compound  space group  system  theory  remark  result  measured
hexagonal LiLa2Mg3  #194  -  PBEsol  -  logarithmic mean energy of the phonons that couple 7.3 meV; London penetration depth without defects 102 nm; coherence length without defects 37 nm; spread of the superconducting gap over the Fermi surface 21 %; product of λ and the phonons' mean square energy 121 meV²  -
tetragonal LiSr2Mg7P2  #129  -  PBEsol  -  magnetic moment 0.00 μB/atom  -
NiSi2P3  Cc  -  r2SCAN  -  density 3.35 g/cm³; cohesive energy 4.32 eV/atom; states at Fermi level 0.386 per eV per atom  -
cubic Sm3Er3Tl2  #229  -  r2SCAN  4f moments left out  magnetic moment 0.38 μB/atom  -
cubic PtSbSe  #198  -  linear response in PBEsol  -  electron-phonon coupling λ 0.47  -
rhombohedral Cs4Br9Cl3  #160  -  HSE06  -  computed band gap 3.20 eV  -
Li3MgPdAu3  R-3m  -  r2SCAN  -  magnetic moment 0.00 μB/atom  -
PbCr2S4  P2/m  -  r2SCAN+rVV10  -  largest atomic moment 2.79 μB; magnetisation 0.48 T; lead of parallel spins over the best other order 6.2 meV per magnetic atom  -
triclinic AgIn2Se3I  #1  -  r2SCAN+rVV10  -  density 5.50 g/cm³; energy above competing phases 38 meV/atom; cohesive energy 3.10 eV/atom  -
trigonal platinum(IV) selenide  #164  -  r2SCAN  -  formation energy -0.46 eV/atom  -
monoclinic Ca6Ti5GeO18  #4  -  r2SCAN  -  static dielectric constant 131.4  -
orthorhombic diholmium trisulfide  #71  -  r2SCAN+rVV10  -  formation energy -2.40 eV/atom  -
monoclinic Ca3Be2As4  #12  temperature: 300  Boltzmann equation in PET-MAD, on a structure that the potential relaxed and DFT didn't  -  share of the lattice thermal conductivity that is tunnelling between modes at 300 K by the Boltzmann equation in a learned potential 6 %; share of the heat-carrying phonons' scattering that is by four-phonon collisions at 300 K by the Boltzmann equation in a learned potential 10 %; free path beyond which half of the heat is carried at 300 K by the Boltzmann equation in a learned potential 13.6 nm  -
rhombohedral thallium lead trichloride  #161  -  DD-r2SCANH with spin-orbit coupling  -  excess of the least direct gap over the band gap by DD-r2SCANH 0.03 eV  -
Mg2Zr2Se3S2  P-3m1  -  PBE  -  volume 22.6 Å³/atom  -
cubic Cs2ScInBr6  #225  -  r2SCAN+rVV10  -  density 4.04 g/cm³; energy above competing phases 39 meV/atom; cohesive energy 3.51 eV/atom  -
MgTiRuSn  F-43m  -  r2SCAN  -  computed band gap 1.05 eV  -
orthorhombic K7Na3Cl10  #65  -  r2SCAN  -  magnetic moment 0.00 μB/atom  -
orthorhombic Zn2In2N3F  #26  -  r2SCAN  -  least direct gap in r2SCAN, from whose bands the model starts 0.51 eV  -
sulvanite copper niobium selenide  -  -  HSE06  -  computed band gap 2.20 eV  optical gap = 2.17 eV (from a Tauc plot for direct transitions, at an unstated temperature, by diffuse reflectance, on a powder)
cubic CdRh2O4  #227  -  GW (G₀W₀@r2SCAN)  -  computed band gap 2.17 eV  -
rhombohedral Tl4BSe3Br  #160  -  r2SCAN  -  formation energy -0.49 eV/atom  -
LaPO4  P21/c  -  r2SCAN  -  shear modulus 53 GPa; Young's modulus 139 GPa  shear modulus = 58 GPa (polycrystal), Young's modulus = 133 GPa (polycrystal)
orthorhombic RbAsH2  #38  -  r2SCAN+rVV10  -  magnetic moment 0.00 μB/atom  -
Li5OBr3  P4/mmm  -  r2SCAN, of the electrons alone, at long wavelengths  -  refractive index 1.797; birefringence 0.000  -
Na2Ti5O11  C2/m  -  PBEsol  -  electronic permittivity 5.33; lowest optical vibration at Γ 51 cm⁻¹; highest vibration at Γ, with the longitudinal shift 956 cm⁻¹; frequency of Na in step with its own copies 131 cm⁻¹  -
orthorhombic PbW2O7  #42  -  r2SCAN  -  density 8.80 g/cm³; cohesive energy 5.90 eV/atom  -
Rh3ZnAl2  P-3m1  -  r2SCAN  -  resistivity at 300 K of a square wire 8 nm wide in r2SCAN 18.6 μΩ cm  -
SrPb2Cl6  P31m  -  vdW-DF-cx  -  density 5.24 g/cm³  -
tetragonal Rb2ZrAs2  #122  -  r2SCAN, of the electrons alone, at long wavelengths  -  birefringence 0.159; refractive index 2.798  -
PbLaSbO6  P312  -  r2SCAN  -  electron effective mass 0.54 m_e  -
Zr2SnC MAX phase  P63/mmc  -  r2SCAN  -  spin polarisation of the current, negative for the minority spin 0.0 %  -